Calculated properties

[DFT-r2SCAN] HfTa₃O₈ in Pmmm, orthorhombic (remark: doubtful: it includes the strain energy of another functional's geometry): heat of formation = -2.99 eV/atom
[DFT-PBE] β-Zn₂P₂O₇: me* = 0.41 m₀
[DFT-PBEsol] pyrite-type FeTe₂: volume = 19.7 Å³ per atom; vs expt.: FeTe2 (Pnnm): volume = 21.44 Å³/atom (diffraction)
[DFT (LDA)] Mg₃ZnO₄ in P2/m, monoclinic (remark: doubtful: it includes the strain energy of another functional's geometry): heat of formation = -2.52 eV/atom